Computed values

| compound | space group | case | theory | result | experiment |
|---|---|---|---|---|---|
| copper gallium tungsten oxide CuGaW2O8 | P2 | +0.75% shear strain between [001] and [010] | HSE06 | calculated band gap 1.37 eV | - |
| tantalum niobium nitride Ta2Nb3N5 | P-6m2 | -1.2% biaxial strain in the (0001) plane | SevenNet-l3i5 (machine-learned potential) | volume per atom 10.8 Å3/atom | - |
| Bi4AsTe4I | C2/m | - | PBE+D3(BJ) | volume per atom 32.9 Å3/atom | - |
| corundum-type In2O3 | - | +1.2% biaxial strain in the (0001) plane | PBEsol | volume per atom 13.2 Å3/atom | unstrained In2O3 (R-3c): volume 12.61 Å³/atom (diffraction) |
| Zn-Al compound ZnAl | Pm-3m | - | PET-MAD-S 1.6 (machine-learned potential) | heat of formation 0.14 eV/atom | - |
| In2AlAs2Sb | Imm2 | -1.2% uniaxial strain along [001] | PBE | volume per atom 29.7 Å3/atom | - |
| zirconium hafnium nitride Zr2HfN3 | P-3m1 | - | MACE-MPA-0 (machine-learned potential) | Hill-averaged shear modulus G_H 129.3 GPa; E_VRH 332.5 GPa; second-order elastic constant C11 422.8 GPa; second-order elastic constant C12 163.6 GPa; second-order elastic constant C13 189.6 GPa; second-order elastic constant C33 396.4 GPa | - |
| Sn2GeSiO8 | P-4m2 | - | HSE06@PBE | calculated band gap 4.40 eV | - |